Computed values

- hexagonal intermetallic MoRu [P-6m2]: DFT-PBE electronic DOS in a window of about ±0.2 eV centered on the Fermi energy 0.934 states/eV per atom, Fermi-surface average of v_F 4.948 10⁵ m/s
- orthorhombic tantalum tungsten sulfide TaW₃S₈ [Pmm2]: GFN1-xTB (tight binding) theoretical bandgap 0.0 eV
- bcc iron, +2.4% uniaxial strain along [001], other dimensions held: DFT-PBEsol mean distance to the closest neighbouring atom 2.432 Å, minimum first-shell coordination distance d_min of Fe 2.432 Å, longest center-to-vertex distance in the Fe coordination polyhedron 2.432 Å
- WO3 [P-421m], +2.4% biaxial strain in the (001) plane: DFT-r2SCAN relative change in the (001) interplanar spacing -3.471 %
- Ruddlesden-Popper strontium orthostannate [I4/mmm], -1.6% biaxial strain in the (110) plane: PET-OMAD-S (machine-learned potential) E(ε) − E(0) 5.488 meV atom⁻¹, average in-plane stress (tensile positive) -3.811 GPa
- half-Heusler BiNiSc: DFT-PBEsol unit-cell edge length a 6.167 Å, volumetric mass density 8.854 g/cm3, mean distance to the closest neighbouring atom 2.670 Å; vs measured: a = 6.19 Å (half-Heusler (MgAgAs type), single crystal, X-ray diffraction)
- zinc-blende SnGe: PET-OMAD-S (machine-learned potential) (remark: without LO-TO splitting) highest phonon wavenumber at q = 0 (without LO–TO splitting) 227 cm-1
- alpha-cristobalite silicon dioxide, -1.5% uniaxial strain along [001], other dimensions held: HSE06@PBE theoretical bandgap 7.3 eV; vs measured: unstrained SiO2 (quartz, P3121): band gap = 9.0 eV (approximate)
- tetragonal hafnium zirconium oxide Hf₃ZrO₈ [P-42m], -3.6% biaxial strain in the (001) plane: DFT (LDA) theoretical smallest valence-to-conduction band gap at the same k-point 4.470 eV
- tetragonal magnesium tin oxide MgSnO₂ [P4mm]: rev-vdW-DF2 theoretical smallest valence-to-conduction band gap at the same k-point 1.769 eV
- trigonal indium gallium aluminum antimonide InGaAlSb₃ [P3m1]: DFT-PBE minimum optical phonon frequency ω_min at the Γ point (imaginary modes negative) 35.48 cm-1
- InAl2GaO6 [R3]: DFT (LDA) mean atomic volume 9 Å³ per atom
- Sc₂SeTe₂, ultrathin sheet: DFT-PBEsol average two-dimensional elastic modulus E_2D 76.06 N/m
- θ-TaN [P-6m2], -2.4% biaxial strain in the (0001) plane: MACE-MPA-0 (machine-learned potential) mean atomic volume 11 Å³ per atom; vs measured: unstrained TaN (P-6m2): volume = 10.78 Å³/atom (diffraction)
- trigonal niobium tungsten molybdenum selenide NbWMo₂Se₈ [P3m1], at 6 GPa: DFT-PBEsol theoretical bandgap 0.0 eV
- stannite CCdTS [I-42m], -2.4% biaxial strain in the (001) plane: PBEsol+D3(BJ) theoretical bandgap 0.0 eV; vs measured: unstrained Cu2CdSnS4 (stannite, I-42m): band gap = 1.29 eV (direct)
- rhombohedral Ga₃B₂P₃Sb₂ [R3m], at 8 GPa: DFT-PBE unit-cell edge length a 3.687 Å, unit-cell parameter c 46.68 Å, volumetric mass density 5.142 g/cm3, mean distance to the closest neighbouring atom 2.210 Å, minimum first-shell coordination distance d_min of Sb 2.249 Å, longest center-to-vertex distance in the Sb coordination polyhedron 2.571 Å
- paraelectric lithium tantalate: PET-MAD-S 1.6 (machine-learned potential) mean atomic volume 11 Å³ per atom; vs measured: LiTaO3 (R3c): volume = 10.57 Å³/atom (293 K, diffraction)
- orthorhombic praseodymium nickel arsenide Pr₂Ni₈As [Amm2]: DFT-PBE heat of formation -0.4 eV atom⁻¹
- hcp palladium, +6.75% shear strain between [1-100] and [0001]: CHGNet 0.3.0 (machine-learned potential) E(ε) − E(0) 4.840 meV atom⁻¹, shear stress component 1.404 GPa
- CdZnSSe [Pmm2], +2.4% uniaxial strain along [010]: DFT-PBEsol unit-cell edge length a 4.005 Å, b lattice parameter 4.151 Å, unit-cell parameter c 5.691 Å, volumetric mass density 5.069 g/cm3, mean distance to the closest neighbouring atom 2.426 Å, minimum first-shell coordination distance d_min of Zn 2.357 Å
- Ga2Al2NP3 [P1]: DFT-PBE theoretical bandgap 1.0 eV
- Sb2S3 [R-3m], +1.5% biaxial strain in the (0001) plane: DFT (LDA) E(ε) − E(0) 3.491 meV atom⁻¹, average in-plane stress (tensile positive) 1.593 GPa
- cubic perovskite strontium manganite: RPBE (remark: not the ground state) Voigt-Reuss-Hill Poisson ratio ν_VRH 0.228, polycrystalline longitudinal sound velocity 6.992 km/s, polycrystalline transverse sound velocity 4.152 km/s, θ_D from the mean sound velocity 601.9 K
- L12 triiron aluminide [Pm-3m]: DFT-PBE electronic DOS in a window of about ±0.2 eV centered on the Fermi energy 0.500 states/eV per atom, Fermi-surface average of v_F 2.910 10⁵ m/s, spin polarisation in the vicinity of the Fermi level -40.11 %, largest single-site spin moment (m_max) 2.346 μB; vs measured: Fe3Al (D03, Fm-3m): ordered moment = 2.14 μB (for Fe, the other Fe site, not Fe1)
- hexagonal intermetallic MgCo₆Ga₆ [P6/mmm]: DFT-PBE (remark: doubtful: it includes the strain energy of another functional's geometry) heat of formation -0.2 eV atom⁻¹
- orthorhombic erbium vanadium cobalt hydride ErV₂CoH₆ [Amm2]: PET-OMat-S (machine-learned potential) (remark: not the ground state) mean atomic volume 8 Å³ per atom
- BiAlO3 [R3m]: DFT-PBE mean atomic volume 12 Å³ per atom
- tetragonal hafnium germanide Hf₃Ge₂ [P4/mbm]: DFT-PBEsol electronic DOS in a window of about ±0.2 eV centered on the Fermi energy 0.684 states/eV per atom
- cubic intermetallic LiPt [P2₁3]: DFT-PBEsol electronic DOS in a window of about ±0.2 eV centered on the Fermi energy 0.602 states/eV per atom
- MgZn3O4 [P3m1], -2% biaxial strain in the (0001) plane: DFT-PBEsol (remark: doubtful) static ε_r 9
- orthorhombic indium aluminum antimonide In₂AlSb₃ [Imm2]: PBE+D3 (remark: doubtful: it includes the strain energy of another functional's geometry) heat of formation -0.1 eV atom⁻¹